Calculations on WMoSe4 in Pmmn (-4.5% uniaxial strain along [001]) with DFT (LDA) yield a calculated smallest valence-to-conduction band gap at the same k-point of 0.909 eV. In experiments on unstrained WMoSe4 (alloy, P63/mmc), the smallest direct gap is 1.6 eV (80 K, reflectance).

Calculations on 3R-tungsten(IV) sulfide (-3.6% biaxial strain in the (0001) plane) with DFT (LDA) yield a calculated smallest valence-to-conduction band gap at the same k-point of 2.081 eV. Experimentally, unstrained WS2 (3R, R3m) has a smallest direct gap of 2.06 eV (77 K, A exciton transition energy, exciton binding not added).

Calculations on Ga2AlAs3 in P3m1 with GW (G₀W₀@PBE) yield a calculated smallest valence-to-conduction band gap at the same k-point of 1.155 eV.

With PBE0, we obtain for monoclinic Ta2ScAlO8 in P2, monoclinic a calculated smallest valence-to-conduction band gap at the same k-point of 6.225 eV.

With PBE0@PBE, we obtain for orthorhombic Hf2Mg3O7 in Cmc21, orthorhombic (+4.5% biaxial strain in the (001) plane) a calculated smallest valence-to-conduction band gap at the same k-point of 6.091 eV.

Calculations on orthorhombic GeSi5 in Imm2, orthorhombic with PBE0@PBE yield a calculated smallest valence-to-conduction band gap at the same k-point of 2.213 eV.

With GW (G₀W₀@PBE), we obtain for rhombohedral Sn2CdMgO6 in R3, rhombohedral a calculated smallest valence-to-conduction band gap at the same k-point of 3.327 eV.

With HSE06@PBE, we obtain for orthorhombic GeSi3O8 in Immm, orthorhombic (+1.5% biaxial strain in the (001) plane) a calculated smallest valence-to-conduction band gap at the same k-point of 5.528 eV.

With DFT (PBE), we obtain for monoclinic LuCsC2O6 in C2/c, monoclinic (-2% uniaxial strain along [100]) a calculated smallest valence-to-conduction band gap at the same k-point of 4.507 eV.

With WC, we obtain for geikielite (MgTiO3) in R-3 (at 9 GPa) a calculated smallest valence-to-conduction band gap at the same k-point of 3.722 eV. When MgTiO3 (geikielite, R-3) at ambient pressure is measured, the band gap is 3.7 eV.

With DFT (PBEsol), we obtain for B6P5N in Cm (+1.5% shear strain between [100] and [010]) a calculated smallest valence-to-conduction band gap at the same k-point of 1.639 eV.

With HSE06@PBE, we obtain for orthorhombic PbSnF4 (lead tin tetrafluoride) in C2221, orthorhombic a calculated smallest valence-to-conduction band gap at the same k-point of 4.125 eV. Experiment gives PbSnF4 (fluorite, Fm-3m) a band gap of 3.5 eV (quenched to room temperature).

With HSE06@PBE, we obtain for orthorhombic Bi2Se3 (dibismuth triselenide) in Pnma, orthorhombic (+2% biaxial strain in the (100) plane) a calculated smallest valence-to-conduction band gap at the same k-point of 1.377 eV. When unstrained Bi2Se3 (tetradymite, R-3m) is measured, the band gap is 0.27 eV (298 K).

With HSE06@PBE, we obtain for Li2SrNb2O7 in Cmcm (-1.5% biaxial strain in the (001) plane) a calculated smallest valence-to-conduction band gap at the same k-point of 3.716 eV.

Calculations on tetragonal ReLa2O5 in I4/m, tetragonal (-1% uniaxial strain along [110]) with DFT (PBEsol) yield a calculated smallest valence-to-conduction band gap at the same k-point of 1.012 eV.

With GW (G₀W₀@PBE), we obtain for rutile magnesium difluoride in P42/mnm, tetragonal (-1.5% biaxial strain in the (001) plane) a calculated smallest valence-to-conduction band gap at the same k-point of 11.23 eV. In experiments on unstrained MgF2 (P42/mnm), the band gap is 12.2 eV.

Calculations on orthorhombic indium(II) sulfide (started as P21/c) with hybrid DFT (HSE06) yield a calculated smallest valence-to-conduction band gap at the same k-point of 2.350 eV. In experiments on InS (Pnnm), the smallest direct gap is 2.58 eV (orthorhombic, single crystal, 10 K, optical absorption).

Calculations on tetragonal GaInN2 in P-4m2, tetragonal with GW (G₀W₀@PBEsol) yield a calculated smallest valence-to-conduction band gap at the same k-point of 1.138 eV. In the lab, In0.5Ga0.5N (alloy, wurtzite, P63mc) shows a band gap of 1.75 eV (film, 295 K, optical absorption).

Calculations on KCuZrS3 in Cmcm with RPBE yield a calculated smallest valence-to-conduction band gap at the same k-point of 0.670 eV. As measured, it has a band gap of 1.4 eV (powder, diffuse reflectance).

With GW (G₀W₀@LDA), we obtain for trigonal Mg2SSe in P3m1, trigonal (at 2 GPa) a calculated smallest valence-to-conduction band gap at the same k-point of 4.087 eV.

With DFT (LDA), we obtain for trigonal SnSi3C4 in P3m1, trigonal (+2.25% biaxial strain in the (0001) plane) a calculated smallest valence-to-conduction band gap at the same k-point of 2.714 eV.

Calculations on trigonal ZnMg2O3 in P-3m1, trigonal (-3% uniaxial strain along [0001], other dimensions held) with GW (G₀W₀@PBE) yield a calculated smallest valence-to-conduction band gap at the same k-point of 5.477 eV.

Calculations on dolomite-type MgCdC2O6 in R-3, rhombohedral with PBE0@PBE yield a calculated smallest valence-to-conduction band gap at the same k-point of 7.257 eV.

Calculations on tetragonal InVO4 (indium orthovanadate) in P-421m, tetragonal (on the lattice of GaVO4) with PBE0 yield a calculated smallest valence-to-conduction band gap at the same k-point of 3.119 eV.